Calculated properties

| compound | symmetry | system | functional | remark | volume per atom [A^3/atom] | lab value |
|---|---|---|---|---|---|---|
| Ta2WCN2 | Pm | +3.6% uniaxial strain parallel to [001] | PET-OMat-S (machine-learned potential) | - | 11.7 | - |
| zirconium(IV) nitride | I-43d | - | MACE-MPA-0 (machine-learned potential) | - | 16.3 | - |
| rock-salt tin telluride | Fm-3m | - | GGA-PBEsol | - | 30.9 | volume = 31.45 Å³/atom (diffraction) |
| beta-TaNO | P21/c | - | r²SCAN | - | 10.7 | volume = 10.76 Å³/atom (diffraction) |
| copper tantalum telluride | P-43m | - | r²SCAN | - | 26.5 | - |
| calcite-type zinc carbonate | - | - | GGA-PBE | - | 9.8 | volume = 9.39 Å³/atom (diffraction) |
| BaMgFeH6 | F-43m | - | GGA-PBEsol | - | 10.5 | - |
| MnFePt3Ni3 | P-4m2 | (001) plane strained biaxially by +1.5% | r²SCAN | - | 13.2 | - |
| TiGeSi2O8 | P3m1 | - | r²SCAN | - | 19.5 | - |
| Sn3GeSi2 | P3m1 | (10-10) plane strained biaxially by +1% | GGA-PBEsol | - | 27.8 | - |
| GeSi3C3Sn | R3m | +0.5% uniaxial strain parallel to [1-100] | PET-OMAD-S (machine-learned potential) | - | 14.0 | - |
| Cr5VC4 | P-3m1 | - | PET-OMat-S (machine-learned potential) | - | 9.8 | - |
| zinc silicon nitride | P3m1 | (0001) plane strained biaxially by +1.5% | GGA-PBEsol | - | 10.7 | - |
| Cd3Ag3AsP2 | P-6 | - | GGA-PBEsol | - | 18.6 | - |
| AlB3N4 | P-6m2 | - | LDA | - | 10.0 | - |
| InAl5As6 | Cm | - | SevenNet-0 (machine-learned potential) | - | 24.5 | - |
| HfZrNbN3 | I4mm | -0.8% biaxial strain in the (001) plane | SevenNet-l3i5 (machine-learned potential) | - | 11.6 | - |
| CoCuSi4 | R-3m | (0001) plane strained biaxially by +3% | GGA-PBE | - | 14.5 | - |
| CsAgPb2Br6 | P4/mmm | - | GGA-PBEsol | - | 38.7 | - |
| BaPbTi2O6 | Pmm2 | (010) plane strained biaxially by -1.6% | GGA-PBE | doubtful: it relaxed to a cell whose proportions differ from the given one's by over 8% | 13.7 | - |
| MoFeGe | Pnma | - | GGA-PBE | - | 13.6 | - |
| chalcopyrite zinc germanium arsenide | I-42d | +1% uniaxial strain parallel to [001] | LDA | - | 22.2 | unstrained ZnGeAs2 (I-42d): volume = 22.40 Å³/atom (diffraction) |
| Pb2HfTiO6 | R3m | - | SevenNet-0 (machine-learned potential) | - | 13.7 | - |
| AlCl3 | C2/m | -1% uniaxial strain along [010] | PBEsol+D3 | - | 20.8 | unstrained AlCl3 (C2/m): volume = 22.09 Å³/atom (diffraction) |